Computed values

r2SCAN meta-GGA predicts that RbB2F7 [C2, no. 5] has a formation energy per atom of -3.1 eV atom⁻¹. r2SCAN meta-GGA gives Sr2RbAsI2 [P-6m2, no. 187] a formation energy per atom of -1.5 eV atom⁻¹. r2SCAN meta-GGA predicts that Cu5LaSi [Cm, no. 8] (no spin) has a volume of 16 Å³ per atom. r²SCAN+U predicts that Lu2NiO5 [C2/c] has a volumetric mass density of 9.23 g/cm³ and an energy relative to the most stable decomposition products of 116 meV per atom. r2SCAN meta-GGA predicts that Ba5GeN2 [Pmmn, no. 59] (no spin) has a volumetric mass density of 4.96 g/cm³ and an atomisation energy per atom of 3.53 eV atom⁻¹. r2SCAN meta-GGA predicts that MnCuGe [F-43m] has a formation energy per atom of 0.0 eV atom⁻¹. Experimentally, W3Si (Pm-3n) has a density of 16.2 g/cm³ (X-ray). r2SCAN meta-GGA gives A15 W3Si [Pm-3n, no. 223] a volumetric mass density of 16.22 g/cm³, an energy relative to the most stable decomposition products of 64 meV per atom, an atomisation energy per atom of 7.20 eV atom⁻¹ and an electronic DOS g(E_F) of 0.38 per eV per atom. r²SCAN+U gives MnFe3In3RhO12 [P63/mmc] a compression modulus of 193 GPa. r²SCAN+U predicts that Mo2VO5 [Cc, no. 9] has a volume of 12 Å³ per atom. Experiment gives CuYS2 (Pnma) a volume of 21.06 Å³/atom (diffraction). r²SCAN+rVV10 predicts that CuYS2 [P2_1/c, no. 14] has a volume of 18 Å³ per atom. r2SCAN meta-GGA predicts that the (100) surface of CsHgBi [Cmcm] has a surface energy σ of 0.1 J m-2. r²SCAN+rVV10 gives SbO(AsO4) [C2/c] a computed band gap of 2.9 eV. r2SCAN meta-GGA gives Ga3ZnAu2 [P4/nmm, no. 129] a volume of 19 Å³ per atom. r2SCAN meta-GGA predicts that MoAgSi2 [Pmmn] has a total magnetic moment per atom of 0.0 μ_B/atom. DFT (PBEsol) predicts that TiTa7Fe4Ir6Sn8 [P-4m2] has a volume of 18 Å³ per atom. r2SCAN meta-GGA predicts that FeWB [Pnma, no. 62] has a total magnetic moment per atom of 0.0 μ_B/atom.